Simulation summary

We ran DFT (r2SCAN) on Mg<sub>2</sub>TiIr<sub>3</sub> in P-3m1, trigonal and found that its formation energy from the elements is -0.69 eV per atom. We ran r2SCAN+rVV10 on Ca16Bi31ScO64 in Cm and found that its net magnetization is 0.00 μB/atom. When the (110) facet of HfTa<sub>2</sub>N in P4/nmm, tetragonal (slab: large) is calculated with RPBE, the RPBE-calculated hydrogen adsorption energy ΔE_H* is -0.96 eV, the RPBE-calculated nitrogen adsorption energy ΔE_N* is -3.02 eV and the RPBE adsorption energy difference E<sub>ads</sub>(H) − E<sub>ads</sub>(N) is 2.07 eV. We ran DFT (r2SCAN) on LuInO<sub>3</sub> in P6<sub>3</sub>cm, hexagonal and found that its formation energy from the elements is -2.82 eV per atom. We ran DFT (r2SCAN) on the (010) facet of Ni<sub>8</sub>ZnSi<sub>2</sub> in C2/m, monoclinic (no spin) and found that its work function Φ is 4.86 eV. When YScSe<sub>3</sub> in Cmcm, orthorhombic is calculated with DFT (r2SCAN), the formation energy from the elements is -2.06 eV per atom. We ran DFT (r2SCAN) on the (110) facet of Cs<sub>12</sub>MnIr<sub>3</sub>F<sub>28</sub> in Immm, orthorhombic and found that its surface formation energy is 0.17 J/m². We ran DFT (PBEsol) on L12 TiCo3 in Pm-3m and found that its volume is 11.0 Å³ per atom. As measured, TiCo3 (Pm-3m) has a volume of 11.38 Å³/atom (diffraction). We ran DFT (PBEsol) on the (11-1) facet of CuGeSiP<sub>3</sub> in Cm, monoclinic and found that its surface formation energy is 0.77 J/m². When Zn<sub>3</sub>BeO<sub>4</sub> in I-42m, tetragonal is calculated with DFT (r2SCAN), the formation energy from the elements is -1.93 eV per atom. When the (310) facet of Ti<sub>4</sub>CO in I4<sub>1</sub>md, tetragonal is calculated with DFT (r2SCAN), the surface formation energy is 2.39 J/m². We ran HSEsol on Ga<sub>8</sub>Al<sub>8</sub>As<sub>8</sub>P<sub>7</sub>N in P1, triclinic and found that its net magnetization is 0.00 μB/atom. We ran DFT (r2SCAN) on GaSiTe in R-3m, rhombohedral and found that its electronic dielectric permittivity ε<sub>el</sub> (r2SCAN meta-GGA) is 9.37. When bismuth diselenide in C2/m, monoclinic is calculated with rev-vdW-DF2, the volume is 27.8 Å³ per atom. When beta-magnesium pyrovanadate is calculated with DFT (r2SCAN), the formation energy from the elements is -2.77 eV per atom. Experiment gives it a formation enthalpy of -2835.9 kJ/mol (triclinic, 298 K). We ran DFT (r2SCAN) on Ti<sub>15</sub>IrSi<sub>16</sub> in Cm, monoclinic and found that its formation energy from the elements is -0.74 eV per atom. We ran r2SCAN+rVV10 on Al8As7N in F-43m (remark: without spin-orbit coupling) and found that its calculated electronic band gap is 0.05 eV. When potassium diuranate in P2<sub>1</sub>/c, monoclinic is calculated with hybrid DFT (HSE06), the calculated direct gap E<sub>g</sub>^dir is 3.61 eV. We ran r2SCANh on Ba<sub>16</sub>MoTe<sub>7</sub>O<sub>40</sub> in P-1, triclinic and found that its net magnetization is 0.00 μB/atom. We ran r2SCAN+rVV10 on Zr5Te4 in I4/m and found that its surface energy γ of the lowest-energy face in its most stable termination is 0.68 J/m² and its work function ϕ of the energetically favoured termination of the easiest-to-form crystal face is 3.62 eV. We ran r2SCAN+rVV10 on wurtz-kesterite Li<sub>2</sub>ZnSnS<sub>4</sub> and found that its calculated electronic band gap is 2.71 eV. Experiment gives it a band gap of 2.87 eV (powder, diffuse reflectance). When the (100) facet of LaMg<sub>5</sub>Zn<sub>2</sub> in Immm, orthorhombic is calculated with DFT (r2SCAN), the work function Φ is 3.42 eV. When a neutral Ca vacancy in CaPdIn in P-62m (Ca-rich) is calculated with DFT (r2SCAN), the energy of formation is 2.63 eV. When Sb<sub>Sn</sub> in MgBeSn<sub>2</sub>P<sub>4</sub> in I-4, tetragonal is calculated with the study of a defect (r2SCAN, against HSE06's band edges), the defect formation energy (DFE) with E<sub>F</sub> at the center of the band gap, under defect-favoring growth conditions is 1.22 eV and the E<sub>form</sub> (lowest-energy defect site, midgap E<sub>F</sub>, growth conditions favouring the defect) is 1.05 eV.